Computed values

* TiTaAl4 (Amm2): GGA-PBEsol density of states within about 0.2 eV of the Fermi level 0.427 states/eV per atom
* BaSr3F4Cl4 (I4mm): SevenNet-l3i5+D3(BJ) (machine-learned potential) bulk modulus 50 GPa
* willemite-II Si3N4 (I-43d), neutral Si vacancy, 28-atom cell: r²SCAN net spin moment of the cell 4 μB
* Pt4InSb (C2/m): GGA-PBEsol volume 19.0 Å³ per atom
* ordered Cd0.5Zn0.5Se (11-20) (P3m1), 8.3 Å thick: HSE06@PBE ionization potential 6.44 eV
* AlSb (110) (F-43m), 19.5 Å thick: PBE+D3(BJ) electron affinity 4.18 eV [experimental value: electron affinity 3.6 eV ((110) face, photoelectric threshold minus the band gap)]
* Sn2Si3CGe4 (Imm2), Al substituting for Si (site 3 of 3), 1 in 9: GGA-PBE substitution energy -0.05 eV
* ordered Sn0.75Ge0.25O2 (Immm), neutral Sn vacancy (site 1 of 2), 24-atom simulation cell: LDA net spin moment of the cell 3.929 μB, largest spin moment on one atom 0.506 μB
* Sc3In3AlN7 (Cm), neutral Sc vacancy (site 2 of 3), 28-atom simulation cell: r²SCAN (remark: doubtful: the moment doesn't fit the electron count, so bands are partly filled on this k-mesh) net spin moment of the cell 1.496 μB, largest spin moment on one atom 0.425 μB
* Rb2SbCl6 (Fm-3m), neutral Cl vacancy, 36-atom simulation cell: r²SCAN density of states within about 0.4 eV of the Fermi level 0.194 states/eV per atom
* Y2Lu2SO5 (C2): r²SCAN volume 15.8 Å³ per atom
* Ba2HfPbO6 (P4/mmm), Ni substituting for Pb, 1 in 4: GGA-PBEsol substitution energy 1.60 eV
* Cu3Al2 (001) (C2/m), 15.5 Å thick: r²SCAN density of states within about 0.2 eV of the Fermi level 0.275 states/eV per atom
* CdHgZnSe3 (11-20) (P3m1), 6.3 Å thick: PET-MAD-S 1.6 (machine-learned potential) surface energy 0.33 J/m²
* ordered AlP0.5As0.5 (11-20) (R3m), 4.0 Å thick: revPBE+D3(BJ) ionization potential 5.79 eV
* Ga4Al3Sb7 (Cm), Te dopant on a Sb site (site 1 of 7), 1-in-21 replacement: r²SCAN lattice constant a 19.01 Å, lattice constant b 4.381 Å, lattice constant c 10.67 Å, mean distance from the doped site to its 4 nearest neighbours 2.770 Å, change in volume per atom 1.138 %